Calculated properties

According to vdW-DF, Ca3BAsO3 (P63/mmc) has a calculated widest DOS gap near the Fermi level EF of 2.442 eV and a calculated HOMO-LUMO gap of 2.442 eV. At the LDA level, ordered Ga0.5Al0.5N (P3m1) shows a calculated widest DOS gap near the Fermi level EF of 2.685 eV and a calculated HOMO-LUMO gap of 2.685 eV. According to PBEsol, Na at the Ba position (site 1 of 3) in Ba5SrO6 (barium strontium oxide) (C2/m) (site fraction 1/10) (remark: doubtful: the moment doesn't fit the electron count, so bands are partly filled on this k-mesh) has a calculated widest DOS gap near the Fermi level EF of 2.346 eV and a calculated HOMO-LUMO gap of 0.000 eV. At the r²SCAN level, MgSnSTe (R3m) shows a calculated widest DOS gap near the Fermi level EF of 0.274 eV and a calculated HOMO-LUMO gap of 0.274 eV. At the PBE level, a neutral O monovacancy in bixbyite Y2O3 (40 atoms per supercell) shows a calculated widest DOS gap near the Fermi level EF of 2.860 eV and a calculated HOMO-LUMO gap of 1.091 eV. When undoped Y2O3 (Ia-3) is measured, the band gap is 5.6 eV (approximate value). According to HSE06@PBE, C at the N position (next to 1 Ge and 2 Si) in ordered Ge1.5Si1.5N4 (P-6) (dopant: C, 12.5%) has a calculated widest DOS gap near the Fermi level EF of 1.761 eV, a calculated HOMO-LUMO gap of 1.481 eV, a total magnetization of the cell of 1 μ_B and a maximum site-projected spin moment of 0.231 μ_B. According to r2SCAN+D3(BJ), ordered Zr0.5Ti0.5O2 (Pmma) has a calculated widest DOS gap near the Fermi level EF of 2.463 eV and a calculated HOMO-LUMO gap of 2.463 eV. As measured, Zr0.5Ti0.5O2 (alloy, Pbcn) has a band gap of 3.65 eV (diffuse reflectance at room temperature). According to rev-vdW-DF2, a neutral S monovacancy (site 3 of 7) in ordered WS1.75Te0.25 (P3m1) (36 atoms per supercell) has a calculated widest DOS gap near the Fermi level EF of 0.215 eV and a calculated HOMO-LUMO gap of 0.000 eV. At the PBE+D3 level, K substituting for Rb in Rb2SnF6 (P-3m1) (1 in 6) shows a calculated widest DOS gap near the Fermi level EF of 4.841 eV and a calculated HOMO-LUMO gap of 4.841 eV. According to PBEsol+D3(BJ), In substituting for Al in CdAl2S4 (I41/amd) (1 in 8) has a calculated widest DOS gap near the Fermi level EF of 2.077 eV and a calculated HOMO-LUMO gap of 2.077 eV. Experimentally, undoped CdAl2S4 (I-4) has a band gap of 3.82 eV (single crystal, 295 K, transmittance and reflectance). At the PBE level, ordered AlSb0.25As0.75 (P-43m) shows a calculated widest DOS gap near the Fermi level EF of 0.722 eV and a calculated HOMO-LUMO gap of 0.722 eV. According to r2SCAN+rVV10, ordered Sc0.8In0.2N (R-3m) has a calculated widest DOS gap near the Fermi level EF of 0.834 eV and a calculated HOMO-LUMO gap of 0.834 eV. According to PBE, Zn6SeTe5 (P3m1) has a calculated widest DOS gap near the Fermi level EF of 0.977 eV and a calculated HOMO-LUMO gap of 0.977 eV. At the PBE+D3(BJ) level, neutral Li at an interstitial site in ordered Sn0.5Ge0.5O2 (Cmmm) (24 atoms per supercell) shows a calculated widest DOS gap near the Fermi level EF of 1.247 eV and a calculated HOMO-LUMO gap of 0.000 eV. According to r²SCAN, neutral F at an interstitial site in SnO2 (tin oxide) (P42/nmc) (24 atoms per supercell) has a calculated widest DOS gap near the Fermi level EF of 1.405 eV and a calculated HOMO-LUMO gap of 0.000 eV. Experimentally, undoped SnO2 (rutile, P42/mnm) has a band gap of 3.7 eV. According to PBE, a neutral Se antisite on the Te site in ordered Cd0.5Zn0.5Se0.5Te0.5 (R3m) (28 atoms per supercell) has a calculated widest DOS gap near the Fermi level EF of 0.948 eV and a calculated HOMO-LUMO gap of 0.948 eV.